First-principles data

| crystal | space group | system | measured | theory | remark | result |
|---|---|---|---|---|---|---|
| C$_{22}$H$_{24}$S$_{2}$ | P$\bar{1}$ | - | - | optB88-vdW | doubtful | hole mass (harmonic mean over directions) 4.271 m_e |
| niningerite (MgS) | - | - | - | r2SCAN | - | energy relative to the zinc blende structure -31.45 meV/atom |
| D03 Fe$_{3}$Si | - | +1.2% uniaxial strain along [001] | unstrained Fe3Si (Fm-3m): ordered moment = 2.4 μB (for Fe) | PBEsol | - | density of states within about 0.2 eV of the Fermi level 0.902 states/eV per atom; mean Fermi velocity 2.108 10⁵ m/s; spin polarisation near the Fermi level 12.43 %; largest spin moment on one atom 2.488 μB; energy relative to the unstrained cell 0.802 meV/atom; uniaxial stress, positive in tension 2.032 GPa |
| MoTe2 | P21/m | +3.38% shear strain between [001] and [010] | MoTe2 (P21/m): band gap = 0.01 eV (film, 1 layer, Arrhenius fit of resistance near charge neutrality) | optPBE-vdW | - | calculated band gap 0.00 eV |
| Sc$_{3}$RuCoAl$_{3}$Ga | Pm | Pm order with 33% unlike pairs | - | PET-OMat-S (machine-learned potential) | - | energy relative to the P-6 order 48.66 meV/atom |
| AgInTeSe | P1 | P1 order with 58% unlike pairs | - | r2SCAN | - | electron effective mass 0.06 m_e |
| C$_{6}$H$_{11}$NO$_{2}$ | Pna2$_{1}$ | at 4 GPa | - | HSE06+D3 | doubtful: the cell isn't fully relaxed | calculated smallest direct gap 6.475 eV; hole mass (harmonic mean over directions) 1.664 m_e |
| MgSnC$_{2}$N$_{4}$ | R$\bar{3}$m | - | - | PET-OMat-S (machine-learned potential) | without LO-TO splitting | highest zone-center phonon 2196 cm-1 |
| ScRhCoSi$_{2}$ | I$\bar{4}$m2 | - | - | r2SCAN | - | volume 14.5 Å³/atom |
| corundum-type In$_{2}$S$_{3}$ | - | +0.5% uniaxial strain along [11-20] | unstrained In2S3 (R-3c): a = 6.561, c = 17.57 Å (diffraction); unstrained In2S3 (β, I41/amd): density = 4.613 g/cm³ (single crystal) | HSE06 | - | lattice constant a 6.582 Å; lattice constant c 17.64 Å; density 4.886 g/cm³; mean distance to the nearest neighbour 2.558 Å; shortest distance from In to its first shell of neighbours 2.557 Å; longest distance from In to its first shell of neighbours 2.715 Å |
| V$_{3}$Se$_{2}$Te$_{4}$ | P3m1 | - | - | rev-vdW-DF2 | - | formation energy -0.40 eV/atom |
| Ti$_{3}$Ga | I4/mmm | +2% biaxial strain in the (001) plane | - | r2SCAN | - | strain normal to the (001) plane -1.783 % |
| SnCo$_{2}$SeS$_{2}$ | C2/m | - | - | AM05 | - | density of states within about 0.4 eV of the Fermi level 0.656 states/eV per atom |
| MgZrAu | P$\bar{6}$2m | - | - | PBEsol | - | lowest optical phonon at the zone centre (negative if imaginary) 75.69 cm⁻¹ |
| Mn$_{2}$Au$_{5}$ | C2/m | no spin | Mn2Au5 (C2/m): volume = 16.67 Å³/atom (diffraction) | PBEsol | - | volume 15.9 Å³/atom |
| RbKTiCl$_{6}$ | I$\bar{4}$ | on the lattice of RbKZrCl6 | - | r2SCAN | - | shear modulus (Hill average) 3.90 GPa; Young's modulus (Hill average) 9.97 GPa; elastic constant C11 16.90 GPa; elastic constant C12 3.15 GPa; elastic constant C13 4.65 GPa |
| ordered In$_{0.5}$Ga$_{0.5}$P | P3m1 | -1.5% biaxial strain in the (0001) plane | - | HSE06 | - | lattice constant a 3.942 Å; lattice constant c 19.96 Å; density 4.570 g/cm³; mean distance to the nearest neighbour 2.420 Å; shortest distance from Ga to its first shell of neighbours 2.363 Å; longest distance from Ga to its first shell of neighbours 2.401 Å |
| ordered In$_{0.625}$Ga$_{0.375}$As | C2/m | on the lattice of In5Ga3Sb8 | - | r2SCAN | - | calculated band gap 0.00 eV |
| PuPt2Si2 | P4/nmm | +1.5% biaxial strain in the (001) plane, other dimensions held | - | vdW-DF2 | not the ground state | calculated band gap 0.00 eV |
| GeSi$_{11}$ | P31m | - | - | SOGGA11 | - | volume 20.1 Å³/atom |
| Sr3WO6 | C2/m | +1% biaxial strain in the (010) plane | - | PBEsol | - | electron effective mass 0.93 m_e |
| Pb$_{2}$Cd$_{4}$Se$_{3}$Te$_{3}$ | Cm | - | - | evGW@r2SCAN | - | calculated band gap 1.67 eV |
| scheelite-type LuVO$_{4}$ | I4$_{1}$/a | -0.8% biaxial strain in the (001) plane | unstrained LuVO4 (I41/amd): band gap = 3.87 eV (luminescence excitation spectra) | HSE06 | - | calculated band gap 4.32 eV |
| TiMnSe$_{4}$ | C2/m | - | - | r2SCAN+rVV10 | - | calculated band gap 0.00 eV |
| Hf$_{4}$ZrS$_{8}$Te$_{2}$ | C2/m | - | - | vdW-DF | doubtful: it includes the strain energy of another functional's geometry | formation energy -1.66 eV/atom |
| AgBiS$_{2}$ | R$\bar{3}$m | - | AgBiS2 (cubic distorted rocksalt, Fm-3m): optical gap = 0.9 eV (bulk) | HSE06 | - | calculated band gap 1.13 eV |
| Nb$_{3}$Ni$_{4}$ | I4/mmm | on the lattice of Nb3Pt4 | - | BLYP | - | density of states within about 0.2 eV of the Fermi level 0.821 states/eV per atom |
| AuSnSb | P2$_{1}$3 | +3% biaxial strain in the (001) plane, other dimensions held | - | r2SCAN | - | density of states within about 0.4 eV of the Fermi level 0.435 states/eV per atom; energy relative to the unstrained cell 24.11 meV/atom; mean in-plane stress, positive in tension 4.650 GPa |
| ordered AuBTe0.25S0.25Se1.5 | #1 | in the Ag4B4TeSSe6 lattice | - | HSE06 | - | mean distance to the nearest neighbour 2.152 Å |
| Cu$_{2}$CdSnTe$_{4}$ | I$\bar{4}$2m | -1.5% uniaxial strain along [100] | - | HSE06 | - | calculated band gap 0.63 eV |
| Ca$_{4}$Au$_{2}$O | P2$_{1}$/m | - | - | r2SCAN | - | formation energy -1.33 eV/atom |
| SrAu2Se2 | C2/c | - | - | PBEsol | - | formation energy -0.71 eV/atom |